First-principles data

VZr₃Ti₂N₆ [P3̄m1] was studied in r2SCAN+SOC, where its volume equals 10.6 Å³ per atom. BaAu₅ [F4̄3m] was studied in HSE06, where its volume equals 21.6 Å³ per atom. Experimentally, BaAu5 (P6/mmm) has a volume of 21.23 Å³/atom (diffraction). Within PET-OMat-S (machine-learned potential), IrNiCuAl [F4̄3m] is found to have a volume of 12.7 Å³ per atom. TaGe [I4₁md] was studied in HSE06, where its volume equals 17.7 Å³ per atom. Within PET-MAD-S 1.6 (machine-learned potential), Li2InAlSeS3 [P1] (+1.6% biaxial strain in the (001) plane) is found to have a volume of 22.4 Å³ per atom. BaTiO₃ [C222₁] was studied in rigid-ion Morse (force field) (remark: doubtful), where its volume equals 13.3 Å³ per atom. In experiments on BaTiO3 (R3m), the volume is 12.84 Å³/atom (diffraction). Within r2SCAN, K₂HOCl [P2₁/m] (+1% uniaxial strain along [001]) is found to have a volume of 21.0 Å³ per atom. PtZn2Ga [P63/mmc] was studied in BLYP, where its volume equals 17.4 Å³ per atom. Within PET-OMat-S (machine-learned potential), Mg₂Cu₃S₄Te [R3m] (-3% uniaxial strain along [0001]) is found to have a volume of 21.0 Å³ per atom. Within MACE-MPA-0 (machine-learned potential), HfS [P63mc] is found to have a volume of 21.0 Å³ per atom. Within r2SCAN, TaWRu₄Rh₂ [C2/m] is found to have a volume of 14.3 Å³ per atom. Within HSEsol, Ti₃Sn [Pm3̄m] (+0.5% uniaxial strain along [111]) is found to have a volume of 17.4 Å³ per atom. Within HISS, A15 V3As [Pm-3n] is found to have a volume of 12.6 Å³ per atom. Co₃Ni [Pm3̄m] (at 1.5 GPa) was studied in HSE06, where its volume equals 11.0 Å³ per atom. AlB₃N₃Sb [R3m] was studied in r2SCAN, where its volume equals 10.1 Å³ per atom. Within HSE06, Ge2Sb2O [Cmc21] is found to have a volume of 26.2 Å³ per atom. Within r2SCAN, orthorhombic WP (+1% biaxial strain in the (010) plane) is found to have a volume of 14.7 Å³ per atom. When unstrained WP (Pnma) is measured, the volume is 14.39 Å³/atom (diffraction). Within BEEF-vdW, Nb₂Rh [I4/mcm] is found to have a volume of 17.4 Å³ per atom. MgTa₂Se₆ [Imm2] was studied in WC, where its volume equals 24.5 Å³ per atom. CsLiWO₄ [I4̄] was studied in PET-OMat-S (machine-learned potential), where its volume equals 21.8 Å³ per atom. ZrTiGe [I4/mmm] was studied in HISS, where its volume equals 17.9 Å³ per atom. Within AM05, Cd₂TaAlB₈ [P6/mmm] is found to have a volume of 9.9 Å³ per atom. Within r2SCAN+D3(BJ)-ATM+SOC, BaAlSiF [P4/nmm] is found to have a volume of 21.5 Å³ per atom. PtAu₂Cu [Cmmm] was studied in PET-OMat-S (machine-learned potential), where its volume equals 16.0 Å³ per atom.